Simulation summary

formula  symmetry  system  functional  remark  result  expt.
HfZrSi2O8  I-4m2  In substituting for Si (site 2 of 2), 1 in 6  r2SCAN0  -  theoretical widest gap near the Fermi level 6.236 eV; theoretical gap between filled and empty levels 0.000 eV; net spin moment of the cell 1 μB; largest spin moment on one atom 0.217 μB  -
tetragonal titanium orthosilicate  I-4, tetragonal  -  DFT (LDA)  -  energy of mixing from SiO2 and TiO2 in the I-42d structure 6.832 meV/atom  -
monoclinic Pd3IrCo6  Pm, monoclinic  -  RPBE  doubtful: it includes the strain energy of another functional's geometry  energy of formation 0.14 eV per atom  -
cubic Ta3Fe  Fm-3m, cubic  -  PET-OMat-S (machine-learned potential)  -  elastic Debye temperature 265.8 K  -
WReO4  -  sheet  DFT-PBEsol  -  density of states within about 0.4 eV of the Fermi level 0.383 states/eV per atom  -
smithsonite (zinc(II) carbonate)  R-3c, rhombohedral  antimony dopant on a zinc site, site fraction 1/8  DFT-PBE  -  lattice constant a 4.745 Å; lattice constant c 15.95 Å; mean distance from the doped site to its 6 nearest neighbours 2.428 Å; change in volume per atom 5.829 %  -
gamma-gallium monoselenide  R3m, rhombohedral  atomically thin sheet, 1L  DFT (LDA)  -  ionization potential 6.08 eV  GaSe (P-6m2): ionisation energy 5.4 eV (ultraviolet photoemission in ultrahigh vacuum)
MnSe  R-3m  neutral Se vacancy, 28-atom cell, Se-rich  DFT (LDA)  doubtful: it includes the strain energy of another functional's geometry  defect formation energy 2.75 eV  -
tetragonal YGe2TaO8  I-4, tetragonal  -  DFT-PBEsol  -  shear modulus (Hill average) 85.17 GPa; Young's modulus (Hill average) 225.6 GPa; elastic constant C11 388.2 GPa; elastic constant C12 170.3 GPa; elastic constant C13 134.2 GPa; elastic constant C33 296.5 GPa  -
Ga6TeSe5  -  neutral missing selenium atom (site 3 of 3) in a sheet, 36-atom supercell, referenced to the pure elements  AM05  doubtful: it includes the strain energy of another functional's geometry  defect formation energy 2.92 eV  -
orthorhombic TaWSi4  Cmmm, orthorhombic  (010) facet, film 15.9 angstroms in thickness  DFT-r2SCAN  -  surface energy 2.30 J/m²  -
NbWMo2S8  Pmm2  neutral S vacancy (site 1 of 4), 24-atom cell  PBE+D3(BJ)  -  density of states within about 0.4 eV of the Fermi level 0.325 states/eV per atom  -
PdNiGaAl  P4mm  (110) surface, 8.3 Å film  DFT-PBE  -  density of states within about 0.2 eV of the Fermi level 0.462 states/eV per atom  -
monoclinic RuCoGeSi  P2_1, monoclinic  -  MACE-MPA-0 (machine-learned potential)  -  energy of formation -0.41 eV per atom  -
hexagonal Ni6Ge2P  P-62m, hexagonal  (10-10) facet, film 21.2 angstroms in thickness  DFT-r2SCAN  doubtful: it includes the strain energy of another functional's geometry  surface energy 1.75 J/m²  -
cubic trisodium bismuthide  -  tellurium dopant on a bismuth site, site fraction 1/8  DFT-r2SCAN  doubtful: it includes the strain energy of another functional's geometry  substitution energy -0.67 eV  -
rock salt barium monosulfide  -  (110) facet, film 20.2 angstroms in thickness  PBE+D3(BJ)  -  ionization potential 3.82 eV  BaS (cubic, Fm-3m): ionisation energy 4.9 eV (298 K, photoelectric threshold)
monoclinic Ge4SOSeTe  Pm, monoclinic  -  MS2  doubtful: it includes the strain energy of another functional's geometry  energy of formation -0.30 eV per atom  -
CdHgZn2S4  P3m1  Al substituting for Zn (site 2 of 2), 1 in 8  MACE-MPA-0 (machine-learned potential)  -  substitution energy -0.40 eV  -
trigonal HfZr2S6  P-3m1, trigonal  (11-20) facet, film 7.0 angstroms in thickness  DFT-PBE  doubtful: it includes the strain energy of another functional's geometry  surface energy 0.17 J/m²  -
trigonal CoNi2Si6  P-3m1, trigonal  (11-20) facet, film 3.8 angstroms in thickness  DFT-PBEsol  -  density of states within about 0.2 eV of the Fermi level 0.426 states/eV per atom  -
SnSb2Te4  -  atomically thin sheet  DFT-PBEsol  -  electron affinity 4.30 eV  -
monoclinic hafnium(IV) oxide  P2_1/c, monoclinic  (001) facet, film 7.8 angstroms in thickness  DFT-PBE  doubtful: the cells may differ in a second way, such as a distortion that only some of them made, so their differences needn't come from the stated change  ionization potential 7.17 eV  -
MoReS4  -  atomically thin sheet  DFT-r2SCAN  -  work function 4.58 eV  -